Simulation summary

Compound; Symmetry; observed; Method; Remark; Formation energy per atom [eV atom⁻¹]
TiCo; No. 221; formation enthalpy = -0.428 eV/atom (298 K, direct synthesis calorimetry); r2SCAN; run without spin, though r2SCAN and PBEsol would make the crystal ferromagnetic; -0.28